perovskite ZrBaS<sub>3</sub> by vdW-DF-cx => theoretical band gap 0.94 eV [observed: band gap 1.81 eV (distorted perovskite, ceramic, 300 K, photoluminescence)]
(11-20) ZrHfN<sub>2</sub> surface [P-6m2], thickness t = 6.3 Å by optB88-vdW => work function φ 3.96 eV
Al<sub>3</sub>InO<sub>6</sub> [R3], Pb<sub>In</sub> center, 1 out of 4 by DFT-PBEsol => lattice parameter a 4.993 Å, c-axis length 13.34 Å, average distance from the dopant site to its 6 nearest neighbors 2.312 Å, ΔV/V (per-atom volumes) 1.289 %
hexagonal close-packed Mg by PET-OMat-S (machine-learned potential) => atomic volume 22.7 Å³ per atom [observed: volume 23.24 Å³/atom (diffraction)]
Cs<sub>2</sub>SiF<sub>6</sub> [Fm-3m] by PBE0@PBE => theoretical maximum gap around the Fermi energy 10.19 eV, theoretical occupied-unoccupied gap 10.19 eV
(11-20) Hf<sub>4</sub>CN<sub>3</sub> surface [R-3m], thickness t = 8.0 Å by revPBE => D(E) averaged from about 0.2 eV below to about 0.2 eV above E<sub>F</sub> 0.456 states/eV per atom
InCd<sub>2</sub>SbS<sub>4</sub>Br<sub>2</sub> [Cm] by DFT-PBE => theoretical band gap 1.31 eV
zinc-blende SnC [F-43m], Bi substituting for Sn, 1 in 16 by mBJ => total spin moment m<sub>s</sub> of the cell 0.926 μB, maximum site-projected spin moment 0.130 μB